Computed values

In experiments on unstrained TeO2 (alpha-TeO2 (paratellurite), P41212), the smallest direct gap is 3.79 eV (powder, diffuse reflectance spectroscopy). optB88-vdW predicts that γ-tellurium dioxide (+4.5% [010]/[100] shear strain) has a theoretical smallest direct gap of 3.312 eV.
LDA (VWN) gives VCoNiSi3 (R3m) (+0.75% uniaxial strain along [1-100]) (remark: doubtful: the gap is so narrow that the bands may be crossed or inverted) a theoretical smallest direct gap of 0.857 eV.
r²SCAN+D3(BJ) predicts that monoclinic C₆H₉NO₄S (P2₁/c, #14) (at a pressure of 2 GPa) has a theoretical smallest direct gap of 4.005 eV.
HSE06+D3(BJ) gives triclinic SnAu₂F₈ (P-1, #2) a theoretical smallest direct gap of 3.021 eV.
B3PW91 predicts that monoclinic Sn₄Se₃SC₄N₄F₄ (Pm, #6) (-1.5% equibiaxial strain in (001)) has a theoretical smallest direct gap of 4.050 eV.
r2SCAN gives tetragonal GaAlSe₂ (I4/mcm, #140) a theoretical smallest direct gap of 0.403 eV.
r2SCAN gives triclinic TlIBr₆ (P-1, #2) (constrained to the KIBr₆ lattice) a theoretical smallest direct gap of 2.006 eV.
HSE06 predicts that monoclinic LuCuSSe (C2/m, #12) has a theoretical smallest direct gap of 2.399 eV.
BLYP+D3 gives cubic antimony trifluoride (SbF₃) (Fm-3m, #225) a theoretical smallest direct gap of 3.197 eV.
Experimentally, Mo0.5W0.5S2 (alloy, P63/mmc) has a smallest direct gap of 1.86 eV (300 K, A exciton transition energy, exciton binding not added). HSE06+D3(BJ) gives hexagonal WMoS₄ (P-6m2, #187) a theoretical smallest direct gap of 1.972 eV.
HSE06 predicts that triclinic In₃Ga₃NP₄As (P1, #1) (-0.75% equibiaxial strain in (010)) has a theoretical smallest direct gap of 1.088 eV, an energy relative to the unstrained cell of 1.210 meV/atom and a mean in-plane stress, positive in tension of -1.215 GPa.
RS-DDH gives monoclinic Sr₂Zr₃O₈ (C2/m, #12) (at a pressure of 4 GPa) a theoretical smallest direct gap of 6.739 eV.
HSE06+D3(BJ) predicts that orthorhombic CH₃SnNO (Pnma, #62) has a theoretical smallest direct gap of 6.087 eV and a hole mass (harmonic mean over directions) of 3.989 m_e.
PBEsol+D3 predicts that orthorhombic Ga₃AlP₂As₂ (Fmm2, #42) (+1.5% biaxial strain parallel to (100), zero out-of-plane strain) has a theoretical smallest direct gap of 1.117 eV.
HISS gives Cd3Be2STe4 (Cm) a theoretical smallest direct gap of 2.338 eV.
HSE06 gives cubic AuPF₆ (F-43m, #216) a theoretical smallest direct gap of 3.845 eV.